Computed values

In the lab, CuPbAsS3 (Pmn21) shows a band gap of 1.31 eV (orthorhombic). seligmannite (CuPbAsS$_{3}$) was studied in r²SCANh, where its computed band gap E$_{g}$ equals 1.67 eV. Within r²SCAN0, monoclinic NbInO$_{4}$ is found to have a computed band gap E$_{g}$ of 6.08 eV. Within G0W0@HSE06, ZnCr2O4 [Fd-3m] (on the r2SCAN+U structure) is found to have a computed band gap E$_{g}$ of 5.24 eV. Measurements on VDyO4 (I41/amd) find a band gap of 3.65 eV (powder, diffuse reflectance). zircon-type VDyO$_{4}$ (at the r²SCAN equilibrium geometry) was studied in HSE06 hybrid DFT (remark: 4f levels left out), where its computed band gap E$_{g}$ equals 4.49 eV. In the lab, FeAgSe2 (I-42d) shows a band gap of 0.23 eV (chalcopyrite). chalcopyrite FeAgSe$_{2}$ [I-42d] was studied in r²SCAN0, where its computed band gap E$_{g}$ equals 2.83 eV. Within LC-ωPBE, trigonal Bi$_{2}$Ba$_{3}$TeO$_{9}$ [P-3c1] (at the r²SCAN equilibrium geometry) is found to have a computed band gap E$_{g}$ of 7.75 eV. Measurements on ZrCuCsS3 (Cmcm) find a band gap of 1.42 eV (diffuse reflectance). Within LAK, orthorhombic ZrCuCsS$_{3}$ [Cmcm] is found to have a computed band gap E$_{g}$ of 0.99 eV. In the lab, VPbO3Cl (Pnma) shows a band gap of 2.25 eV (powder, diffuse reflectance). orthorhombic VPbO$_{3}$Cl [Pnma] (r2SCAN+rVV10 optimized structure) was studied in HSE06 hybrid DFT, where its computed band gap E$_{g}$ equals 3.17 eV.